DFT results

Crystal, Symmetry, Case, Functional, Remark, Result, expt.
Ni-Ag-Cu compound NiAgCu2, "I-4m2, #119", -, MACE-MPA-0 (machine-learned potential), -, lowest optical phonon at the zone centre (negative if imaginary) 121.5 cm⁻¹, -
LiFeF6, R-3, +1.8% shear strain between [0001] and [11-20], GW (G0W0@r2SCAN), -, computed band gap 5.47 eV, -
AsTaO4, "Cmc21, #36", -, HSE06, -, computed band gap 4.12 eV, -
Ti-Sn compound Ti3Sn, "Pmmn, #59", same cell size and shape as Ti3Al, PBEsol+SOC, -, density of states within about 0.2 eV of the Fermi level 1.021 states/eV per atom, -
CdGaSbTe, "R3m, #160", -, PET-MAD-S 1.6 (machine-learned potential), without LO-TO splitting, highest zone-center phonon 202 cm⁻¹, -
PbO2 (lead dioxide), "C2/m, #12", uniaxially strained by +3% along [010], r²SCAN, without LO-TO splitting, highest zone-center phonon 634 cm⁻¹, unstrained PbO2 (P42/mnm): highest zone-centre phonon = 653 cm⁻¹ (Raman)
La2SnPbO2, P4mm, -, rev-vdW-DF2, doubtful, density of states within about 0.4 eV of the Fermi level 0.320 states/eV per atom, -
ScCo2Hf, Fm-3m, -, PET-OMat-S (machine-learned potential), -, lowest optical phonon at the zone centre (negative if imaginary) 157.4 cm⁻¹, -
hexagonal chromium disilicide, -, uniaxially strained by +4.5% along [11-20], DD-r2SCANH, -, computed band gap 0.73 eV, unstrained CrSi2 (P6222): band gap = 0.3 eV (approximate value)
Nb-Ni-Rh-Al compound Nb2Ni3RhAl6, "I4mm, #107", -, PET-MAD-S 1.6 (machine-learned potential), -, volume 13.7 Å³ per atom, -
Mg-Y-Co compound MgYCo4, "F-43m, #216", -, HSE12s, doubtful; without LO-TO splitting, highest zone-center phonon 307 cm⁻¹, -
K2NiF4-type barium orthostannate, -, uniaxially strained by +1.5% along [100], evGW0@r2SCAN, -, computed smallest direct gap 5.106 eV, -
Zr-Ti-Zn-In compound ZrTi5Zn2In4, "I4mm, #107", -, PET-OMat-S (machine-learned potential), -, bulk modulus 95 GPa, -
Sc-Al-In compound ScAlIn, "F-43m, #216", -, HSE12s, -, elastic constant C44 38.75 GPa; Poisson's ratio (Hill average) 0.257; longitudinal speed of sound in a polycrystal 5.023 km/s; transverse speed of sound in a polycrystal 2.874 km/s; elastic Debye temperature 334.4 K, -
BaGeAs2O8, "C2/m, #12", ε_biax = +0.5% in the (001) plane, PBEsol, -, "energy relative to the unstrained cell 0.384 meV/atom; mean in-plane stress, positive in tension 0.878 GPa", -
2H-tungsten diselenide, "P63/mmc, #194", strained +3.6% in shear between [11-20] and [0001], HSE12, -, computed smallest direct gap 2.088 eV, "unstrained WSe2 (2H, P63/mmc): smallest direct gap = 1.71 eV (77 K, A exciton transition energy, exciton binding not added)"
EuAgSeF, "P4/nmm, #129", -, SevenNet-0 (machine-learned potential), -, lowest optical phonon at the zone centre (negative if imaginary) 36.43 cm⁻¹, -
Hf-Ag-Sn compound HfAgSn2, "P4/mmm, #123", -, WC, -, density of states within about 0.2 eV of the Fermi level 0.464 states/eV per atom; mean Fermi velocity 5.618 10⁵ m/s, -
InSb (indium antimonide), -, uniaxially strained by -2% along [110], HISS, -, "computed smallest direct gap 0.696 eV; energy relative to the unstrained cell 3.214 meV/atom; uniaxial stress, positive in tension -1.500 GPa", "unstrained InSb (sphalerite, F-43m): band gap = 0.18 eV (at Γ)"
Mg-Ir-Sn compound MgIr2Sn2, "P-3m1, #164", -, HSE06, -, volume 18.6 Å³ per atom, -
Ta-W compound Ta3W2, "I4/mmm, #139", -, PBEsol, -, phonon-limited resistivity at 300 K 8.7 μΩ cm, "Ta0.6W0.4 (alloy, Im-3m): resistivity = 31 μΩ cm (polycrystal, powder metallurgy, read from smoothed curve)"
Hf3ZrAl2, P-3m1, -, r²SCAN, -, computed band gap 0.00 eV, -
1T-HfS2, P-3m1, at 8 GPa, rVV10, -, volume 19.8 Å³ per atom, -
In4P3As, "P3m1, #156", uniaxially strained by +0.8% along [0001], GFN1-xTB (tight binding), -, lowest optical phonon at the zone centre (negative if imaginary) 30.03 cm⁻¹, -
barium scandium bismuth oxide (Ba2ScBiO6), "R-3, #148", "under biaxial strain of +2% in the (0001) plane, other dimensions fixed", PBEsol, -, mean distance to the nearest neighbour 2.263 Å; shortest distance from Bi to its first shell of neighbours 2.124 Å; longest distance from Bi to its first shell of neighbours 2.124 Å, -
Li2ThGeS4, "P2/m, #10", -, PBEsol, -, electron effective mass 0.73 electron masses, -
HfZr2Se3Te3, "P3m1, #156", at 4.5 gigapascals, rVV10, without LO-TO splitting, highest zone-center phonon 244 cm⁻¹, -
GaAl4As4Sb, "I-4m2, #119", -, PBEsol, without LO-TO splitting, highest zone-center phonon 373 cm⁻¹, -
MgCN2, R-3m, +3% uniaxial strain along [0001], r²SCAN, without LO-TO splitting, highest zone-center phonon 2146 cm⁻¹, -
CsNa2BN2, "I4/mmm, #139", -, PBEsol, -, computed smallest direct gap 2.696 eV, -
NaGeAs, P3m1, -, r²SCAN, -, electron effective mass 0.24 electron masses, -
AgPS, "Pnma, #62", "under biaxial strain of +2.4% in the (001) plane, other dimensions fixed", LAK, -, computed band gap 0.62 eV, -